DFT results

- Sn2Si3 (I-4m2), substitutional Bi on the Sn site (site 2 of 3), 1 of 12 replaced: HSE calculated widest gap near the Fermi level 0.362 eV, calculated gap between filled and empty levels 0.000 eV
- Sn3GeS4Se4, neutral S-on-Se antisite defect (site 3 of 4) in a sheet, 36-atom simulation cell: HISS calculated widest gap near the Fermi level 1.601 eV, calculated gap between filled and empty levels 1.601 eV
- sphalerite zinc telluride, substitutional Ga on the Zn site, Ga doping level: 3.7%: LDA calculated widest gap near the Fermi level 0.733 eV, calculated gap between filled and empty levels 0.000 eV [experiment: undoped ZnTe (F-43m): band gap = 2.39 eV (2 K)]
- RbCdIrCl6 (P312), neutral F in an interstitial position, 27-atom simulation cell: HSE calculated widest gap near the Fermi level 2.341 eV, net spin moment of the cell 1 μB, largest spin moment on one atom 0.488 μB
- MgO2 (Pa-3): GW (G0W0@r²SCAN) calculated widest gap near the Fermi level 8.014 eV, calculated gap between filled and empty levels 8.014 eV [experiment: MgO2 (Pa-3): optical gap = 4.41 eV (nanostructure, UV-Vis absorption)]
- SrAl2Ge2O8 (P-3), substitutional N on the O site (2-fold site), 1 of 24 replaced: r²SCAN calculated widest gap near the Fermi level 2.616 eV, calculated gap between filled and empty levels 0.000 eV
- Sc6AlN7 (R-3): HSE calculated widest gap near the Fermi level 1.208 eV, calculated gap between filled and empty levels 1.208 eV
- Sn3GeSi6 (Cm): HISS calculated widest gap near the Fermi level 0.664 eV, calculated gap between filled and empty levels 0.664 eV
- double perovskite strontium aluminum niobate, substitutional Pd on the Nb site, 1 of 4 replaced: r²SCAN+rVV10 (remark: doubtful: the moment doesn't fit the electron count, so bands are partly filled on this k-mesh) calculated widest gap near the Fermi level 2.268 eV, calculated gap between filled and empty levels 0.000 eV
- γ-silicon nitride: sX-LDA calculated widest gap near the Fermi level 4.381 eV, calculated gap between filled and empty levels 4.381 eV [experiment: band gap = 4.8 eV (cubic spinel, powder, soft X-ray absorption and emission spectroscopy)]
- Sn2GeSiO8 (Imm2), substitutional Pb on the Sn site (site 2 of 2), 1 of 8 replaced: HSE calculated widest gap near the Fermi level 3.477 eV, calculated gap between filled and empty levels 3.477 eV
- La2FeAlO6 (I4/m): GGA-PBEsol (remark: not the ground state) calculated widest gap near the Fermi level 0.481 eV, calculated gap between filled and empty levels 0.325 eV
- In2Al5P2As5 (Cm), neutral As vacancy (site 4 of 5), 42-atom simulation cell: DD-RSH-CAM (remark: doubtful) calculated widest gap near the Fermi level 0.533 eV, calculated gap between filled and empty levels 0.533 eV, net spin moment of the cell 1 μB
- Mn2RuC6N6 (P-31m): HSE calculated widest gap near the Fermi level 4.605 eV, calculated gap between filled and empty levels 4.605 eV, largest spin moment on one atom 4.493 μB
- Pb7S2Se3Te2 (P-1), neutral Te-on-Se antisite defect (site 2 of 2), 28-atom simulation cell: optB88-vdW calculated widest gap near the Fermi level 0.420 eV, calculated gap between filled and empty levels 0.420 eV
- Sr3SiO (Imma), Sn substituting for Si, 1 in 8: r²SCAN+D3(BJ)-ATM calculated widest gap near the Fermi level 0.353 eV, calculated gap between filled and empty levels 0.353 eV [experiment: Sr3SiO (Pnma): optical gap = 0.84 eV (from a Tauc plot for a direct gap, at room temperature, by diffuse reflectance, on a pressed powder)]
- CaTa2O6 (C2/m): r²SCAN+D3(BJ) calculated widest gap near the Fermi level 4.758 eV, calculated gap between filled and empty levels 4.758 eV [experiment: CaTa2O6 (phase not stated): band gap = 4.0 eV]
- rock-salt zinc oxide, substitutional Fe on the Zn site, 1 of 16 replaced: GGA-PBEsol (remark: doubtful: the moment doesn't fit the electron count, so bands are partly filled on this k-mesh) calculated widest gap near the Fermi level 0.316 eV, calculated gap between filled and empty levels 0.000 eV [experiment: undoped ZnO (adamantine, P63mc): band gap = 3.3 eV (300 K)]
- In5Ga2P2As5 (Imm2), neutral Ga vacancy, 28-atom simulation cell: HSE calculated widest gap near the Fermi level 0.281 eV, calculated gap between filled and empty levels 0.000 eV
- Ba2YB2O6Cl (P2_1/m), substitutional Sr on the Y site, 1 of 4 replaced: HSE calculated widest gap near the Fermi level 5.311 eV, calculated gap between filled and empty levels 0.230 eV, net spin moment of the cell 1 μB, largest spin moment on one atom 0.105 μB
- MgSc6SnN8 (P-42m), substitutional Nb on the Sn site, 1 of 4 replaced: GGA-PBEsol calculated widest gap near the Fermi level 1.941 eV, calculated gap between filled and empty levels 0.000 eV
- SrV2P4O14 (P-1), substitutional Cl on the O site (site 5 of 7), 1 of 28 replaced: HSE (remark: doubtful) calculated widest gap near the Fermi level 1.512 eV
- indium(I) bromide (Cmcm), neutral Li in an interstitial position, 24-atom simulation cell: GGA-PBEsol calculated widest gap near the Fermi level 0.520 eV, calculated gap between filled and empty levels 0.000 eV [experiment: InBr (Cmcm): band gap = 2.13 eV (an indirect exciton gap, at 2 K, by wavelength-modulated absorption, on a single crystal)]
- HfTaS2Se2, substitutional Sb on the Hf site in a sheet, 1 of 6 replaced: HSE calculated widest gap near the Fermi level 0.415 eV
- CdZn5S5Se (R3): r²SCAN-L calculated widest gap near the Fermi level 2.100 eV, calculated gap between filled and empty levels 2.100 eV
- CuSnBiSe3 (P2_1/m): RS-DDH calculated widest gap near the Fermi level 0.855 eV, calculated gap between filled and empty levels 0.855 eV
- Ti2Ru3Sb2 (R3m), substitutional Bi on the Sb site (11-fold site), 1 of 14 replaced: HSE calculated widest gap near the Fermi level 1.103 eV, calculated gap between filled and empty levels 1.103 eV
- InAl3As3Sb (R3m): evGW0@PBEsol calculated widest gap near the Fermi level 1.148 eV, calculated gap between filled and empty levels 1.148 eV
- cesium calcium iodide (Cmcm), substitutional Se on the I site (5-fold site), 1 of 18 replaced: DD-RSH-CAM (remark: doubtful) calculated widest gap near the Fermi level 3.332 eV
- Mg2Zn4S5Se (Cm), neutral Mg vacancy (site 1 of 2), 36-atom simulation cell: HISS calculated widest gap near the Fermi level 3.273 eV, largest spin moment on one atom 0.378 μB
- magnesium sesquicarbide (C2/m): PBEsol0 calculated widest gap near the Fermi level 3.075 eV, calculated gap between filled and empty levels 3.075 eV
- CoZnSnO4 (Imma), neutral Co vacancy, 28-atom simulation cell: PBE0 (remark: doubtful) calculated widest gap near the Fermi level 2.255 eV